| formula | symmetry | case | theory | result | experiment |
|---|---|---|---|---|---|
| Sc5RhAu4 | P4/mmm | - | SevenNet-l3i5 (machine-learned potential) | frequency of the lowest Γ-point optical mode (negative values denote imaginary frequencies) 30.40 1/cm | - |
| zinc-blende SiC | - | +1% biaxial strain parallel to (111) | AM05 | frequency of the lowest Γ-point optical mode (negative values denote imaginary frequencies) 769.0 1/cm; average high-frequency dielectric constant 7.097; orientationally averaged refractive index in the long-wavelength limit 2.664; extraordinary minus ordinary refractive index -0.017 | unstrained SiC (3C, F-43m): electronic permittivity 6.52 (300 K); unstrained SiC (F-43m): refractive index 2.5538 (300 K, Cauchy fit); unstrained SiC (hexagonal (synthetic moissanite), P63mc): size of the birefringence 0.043 (single crystal, at 589 nm) |
| trigonal NbCr₃Al₂C₂ | P3m1, No. 156 | - | HSE06 | frequency of the lowest Γ-point optical mode (negative values denote imaginary frequencies) 103.5 1/cm | - |
| NaAc2FeSe6 | Fm-3m | - | PBEsol | frequency of the lowest Γ-point optical mode (negative values denote imaginary frequencies) -70.41 1/cm | - |
| rhombohedral Au₃Cu₂ | R3̄m, No. 166 | - | MACE-MPA-0 (machine-learned potential) | frequency of the lowest Γ-point optical mode (negative values denote imaginary frequencies) 29.71 1/cm | - |
| tetragonal NbMnPd₆ | P4/mmm, No. 123 | - | PBEsol | frequency of the lowest Γ-point optical mode (negative values denote imaginary frequencies) 89.61 1/cm | - |
| LaPt4NiGa2 | R-3m | - | PET-OMat-S (machine-learned potential) | frequency of the lowest Γ-point optical mode (negative values denote imaginary frequencies) 56.41 1/cm | - |
| tetragonal Bi₂S₂Te | I4/mmm, No. 139 | - | PBEsol | frequency of the lowest Γ-point optical mode (negative values denote imaginary frequencies) -49.50 1/cm | - |
| orthorhombic Pt₃Rh₂Al | Cmmm, No. 65 | - | r2SCAN | frequency of the lowest Γ-point optical mode (negative values denote imaginary frequencies) 50.80 1/cm | - |
| trigonal V₄Si₂CN | P3̄m1, No. 164 | - | PBEsol | frequency of the lowest Γ-point optical mode (negative values denote imaginary frequencies) 124.9 1/cm | - |
| tetragonal La₂CdZnSb₂O₂ | P4̄m2, No. 115 | - | BEEF-vdW | frequency of the lowest Γ-point optical mode (negative values denote imaginary frequencies) 43.14 1/cm | - |
| rhombohedral NaScBi₂O₆ | R3, No. 146 | - | SevenNet-0 (machine-learned potential) | frequency of the lowest Γ-point optical mode (negative values denote imaginary frequencies) 97.34 1/cm | - |
| tetragonal Al₄SnSiS₂ | I4̄, No. 82 | - | PET-OMat-S (machine-learned potential) | frequency of the lowest Γ-point optical mode (negative values denote imaginary frequencies) 86.51 1/cm | - |
| cubic AlMo₃ | Fm3̄m, No. 225 | - | PBEsol | frequency of the lowest Γ-point optical mode (negative values denote imaginary frequencies) 171.0 1/cm | - |
| tetragonal Zr₃Au₂ | I4/mmm, No. 139 | - | PBEsol | frequency of the lowest Γ-point optical mode (negative values denote imaginary frequencies) 85.13 1/cm | - |
| L12 TiPd₃ | - | - | LDA | frequency of the lowest Γ-point optical mode (negative values denote imaginary frequencies) 147.0 1/cm | - |